{"compound": "MgCo3Zn2", "space_group": "P4/mmm", "method": "DFT (r2SCAN)", "max. atomic moment [μB]": 2.19, "μ0M [T]": 0.00, "abs((N_↑ − N_↓)/(N_↑ + N_↓)) at EF [%]": 0.00, "energy by which FM order is favored over the best competing order [meV per magnetic atom]": -4}
{"compound": "Ni3NbO6", "space_group": "R-3", "method": "r2SCAN+U", "remark": "the magnetic order is undecided", "max. atomic moment [μB]": 1.68, "μ0M [T]": 0.23, "energy by which FM order is favored over the best competing order [meV per magnetic atom]": -3}
{"compound": "Mn3NbO6", "space_group": "C2/c", "method": "DFT (r2SCAN)", "max. atomic moment [μB]": 3.95, "μ0M [T]": 0.00, "abs((N_↑ − N_↓)/(N_↑ + N_↓)) at EF [%]": 0.00, "energy by which FM order is favored over the best competing order [meV per magnetic atom]": -14.5}
{"compound": "SrN2", "space_group": "I4/mmm", "method": "DFT (r2SCAN)", "max. atomic moment [μB]": 0.27, "μ0M [T]": 0.00, "energy by which FM order is favored over the best competing order [meV per magnetic atom]": -65}
{"compound": "Zn3MnO4", "space_group": "P3m1", "method": "r2SCAN+U", "max. atomic moment [μB]": 3.96, "μ0M [T]": 0.00, "energy by which FM order is favored over the best competing order [meV per magnetic atom]": -125}
{"compound": "NiCo3S4", "space_group": "R-3m", "method": "r2SCAN+rVV10", "max. atomic moment [μB]": 0.97, "μ0M [T]": 0.00, "abs((N_↑ − N_↓)/(N_↑ + N_↓)) at EF [%]": 0.00, "energy by which FM order is favored over the best competing order [meV per magnetic atom]": -17.2}
{"compound": "TiNbCrMnNi", "space_group": "Cm", "method": "DFT (r2SCAN)", "remark": "the magnetic order is undecided", "max. atomic moment [μB]": 2.92, "μ0M [T]": 0.00, "abs((N_↑ − N_↓)/(N_↑ + N_↓)) at EF [%]": 0.00}
{"compound": "CaCuZnMnSe4", "space_group": "Cm", "method": "DFT (r2SCAN)", "max. atomic moment [μB]": 4.26, "μ0M [T]": 0.00, "abs((N_↑ − N_↓)/(N_↑ + N_↓)) at EF [%]": 0.00, "energy by which FM order is favored over the best competing order [meV per magnetic atom]": -102}
{"compound": "BiCo2MoO4NF2", "space_group": "I4mm", "method": "r2SCAN+rVV10", "max. atomic moment [μB]": 2.48, "μ0M [T]": 0.00, "energy by which FM order is favored over the best competing order [meV per magnetic atom]": -39.4}
{"compound": "NiMnTe3", "space_group": "R-3", "method": "r2SCAN+rVV10", "remark": "the magnetic order is undecided", "max. atomic moment [μB]": 3.81, "μ0M [T]": 0.34, "abs((N_↑ − N_↓)/(N_↑ + N_↓)) at EF [%]": 4, "energy by which FM order is favored over the best competing order [meV per magnetic atom]": 1}
{"compound": "PtAlCrSe4", "space_group": "P-4m2", "method": "r2SCAN+rVV10", "max. atomic moment [μB]": 2.69, "μ0M [T]": 0.11, "abs((N_↑ − N_↓)/(N_↑ + N_↓)) at EF [%]": 26, "energy by which FM order is favored over the best competing order [meV per magnetic atom]": 8}
{"compound": "Sr3WCr2MnCu2", "space_group": "P-3m1", "method": "DFT (r2SCAN)", "max. atomic moment [μB]": 3.92, "μ0M [T]": 0.00, "abs((N_↑ − N_↓)/(N_↑ + N_↓)) at EF [%]": 0.00}
{"compound": "Mn2Co4Ga", "space_group": "R-3m", "method": "DFT (r2SCAN)", "max. atomic moment [μB]": 3.12, "μ0M [T]": 1.62, "abs((N_↑ − N_↓)/(N_↑ + N_↓)) at EF [%]": 40, "energy by which FM order is favored over the best competing order [meV per magnetic atom]": 42}
{"compound": "YCuNiS4", "space_group": "Pm", "method": "r2SCAN+rVV10", "max. atomic moment [μB]": 1.27, "μ0M [T]": 0.00, "abs((N_↑ − N_↓)/(N_↑ + N_↓)) at EF [%]": 0.00, "energy by which FM order is favored over the best competing order [meV per magnetic atom]": -132}
{"compound": "BaCoPtO4", "space_group": "Pmc2_1", "method": "r2SCAN+U", "max. atomic moment [μB]": 2.62, "μ0M [T]": 0.00, "energy by which FM order is favored over the best competing order [meV per magnetic atom]": -3}
{"compound": "V2SiSe5", "space_group": "P-1", "method": "r2SCAN+rVV10", "remark": "the magnetic order is undecided", "max. atomic moment [μB]": 1.93, "μ0M [T]": 0.00, "abs((N_↑ − N_↓)/(N_↑ + N_↓)) at EF [%]": 0.00, "energy by which FM order is favored over the best competing order [meV per magnetic atom]": -18}
{"compound": "Ba2Co5P4", "space_group": "C2/m", "method": "DFT (r2SCAN)", "max. atomic moment [μB]": 0.81, "μ0M [T]": 0.00, "abs((N_↑ − N_↓)/(N_↑ + N_↓)) at EF [%]": 0.00, "energy by which FM order is favored over the best competing order [meV per magnetic atom]": -12}
{"compound": "Co2GeO4", "space_group": "I-42d", "observed": "Co2GeO4 (cubic, Fd-3m): ordered moment = 3.2 μB (for Co, 4.2 K)", "method": "DFT (r2SCAN)", "max. atomic moment [μB]": 2.42, "μ0M [T]": 0.00, "energy by which FM order is favored over the best competing order [meV per magnetic atom]": -24}
{"compound": "SrNi2N2", "space_group": "I4_1/amd", "method": "DFT (r2SCAN)", "max. atomic moment [μB]": 1.09, "μ0M [T]": 0.00, "energy by which FM order is favored over the best competing order [meV per magnetic atom]": -14}
{"compound": "MnCo3", "space_group": "Immm", "observed": "Co0.75Mn0.25 (alloy, Fm-3m): ordered moment = 0.6 μB (for Co, average moment), saturation moment per atom = 0.5 μB (magnetisation)", "method": "DFT (r2SCAN)", "max. atomic moment [μB]": 3.36, "μ0M [T]": 2.29, "abs((N_↑ − N_↓)/(N_↑ + N_↓)) at EF [%]": 43, "energy by which FM order is favored over the best competing order [meV per magnetic atom]": 122}
{"compound": "Bi2IrO7", "space_group": "Imma", "method": "r2SCAN+rVV10", "max. atomic moment [μB]": 0.62, "μ0M [T]": 0.00, "abs((N_↑ − N_↓)/(N_↑ + N_↓)) at EF [%]": 0.00, "energy by which FM order is favored over the best competing order [meV per magnetic atom]": -35}
{"compound": "K2CuTiO4", "space_group": "P-4n2", "method": "r2SCAN+rVV10", "remark": "the magnetic order is undecided", "max. atomic moment [μB]": 0.66, "μ0M [T]": 0.09, "energy by which FM order is favored over the best competing order [meV per magnetic atom]": 0.0}
{"compound": "MgVO2", "space_group": "P2/c", "method": "DFT (r2SCAN)", "max. atomic moment [μB]": 2.06, "μ0M [T]": 0.00, "energy by which FM order is favored over the best competing order [meV per magnetic atom]": -404}
{"compound": "La5CuTi3O15", "space_group": "P3c1", "method": "r2SCAN+U", "remark": "the magnetic order is undecided", "max. atomic moment [μB]": 1.02, "μ0M [T]": 0.08, "energy by which FM order is favored over the best competing order [meV per magnetic atom]": 0.0}
{"compound": "RbCr8O16", "space_group": "P4/n", "method": "DFT (r2SCAN)", "max. atomic moment [μB]": 1.88, "μ0M [T]": 0.71, "abs((N_↑ − N_↓)/(N_↑ + N_↓)) at EF [%]": 100, "energy by which FM order is favored over the best competing order [meV per magnetic atom]": 17}
{"compound": "CuSeO3", "space_group": "P-1", "observed": "CuSeO3 (Pnma): saturation moment per atom = 0.14 μB (powder, magnetometry); CuSeO3 (monoclinic, P21/c): ordered moment = 0.46 μB (for Cu, 1.5 K, neutron diffraction)", "method": "r2SCAN+rVV10", "max. atomic moment [μB]": 0.64, "μ0M [T]": 0.00, "energy by which FM order is favored over the best competing order [meV per magnetic atom]": -23.5}
{"compound": "Fe3VSeS3", "space_group": "Cc", "method": "r2SCAN+D4", "max. atomic moment [μB]": 3.20, "energy by which FM order is favored over the best competing order [meV per magnetic atom]": -190}
{"compound": "VSeF2", "space_group": "I4/mmm", "method": "r2SCAN+U+rVV10", "max. atomic moment [μB]": 1.53, "μ0M [T]": 0.00, "energy by which FM order is favored over the best competing order [meV per magnetic atom]": -24}
{"compound": "Cu4AuPO4", "space_group": "P-1", "method": "r2SCAN+rVV10", "remark": "the magnetic order is undecided", "max. atomic moment [μB]": 0.45, "μ0M [T]": 0.00, "abs((N_↑ − N_↓)/(N_↑ + N_↓)) at EF [%]": 0.00, "energy by which FM order is favored over the best competing order [meV per magnetic atom]": -3}
{"compound": "NiCo5O12", "space_group": "C2/m", "method": "r2SCAN+U+rVV10", "max. atomic moment [μB]": 1.03, "μ0M [T]": 0.00, "energy by which FM order is favored over the best competing order [meV per magnetic atom]": -17}
{"compound": "CuNiO2", "space_group": "C2/m", "method": "r2SCAN+U", "max. atomic moment [μB]": 1.64, "μ0M [T]": 0.00, "energy by which FM order is favored over the best competing order [meV per magnetic atom]": -110}
{"compound": "ZnW2O5", "space_group": "P3m1", "method": "DFT (r2SCAN)", "remark": "the magnetic order is undecided", "max. atomic moment [μB]": 0.79, "μ0M [T]": 0.03, "abs((N_↑ − N_↓)/(N_↑ + N_↓)) at EF [%]": 100, "energy by which FM order is favored over the best competing order [meV per magnetic atom]": 0.0}